Computed values

rhombohedral lutetium oxybromide in R-3m, No. 166; GGA-PBE; cell volume per atom: 22.4 Å³ per atom [measured: LuOBr (P4/nmm): volume 19.73 Å³/atom (293 K, diffraction)]
orthorhombic CsVTeO6 in Imma, No. 74; r2SCAN meta-GGA; ρ_calc: 5.36 g/cm³; formation energy with respect to competing phases: -10 meV atom⁻¹; cohesive energy of the solid: 4.60 eV per atom
monoclinic YSbF8 in C2/c, No. 15; GGA-PBE; net magnetic moment μ: 0.00 Bohr magnetons per atom
orthorhombic Cu2GeSe3 in Imm2; HSE06 hybrid DFT; net magnetic moment μ: 0.00 Bohr magnetons per atom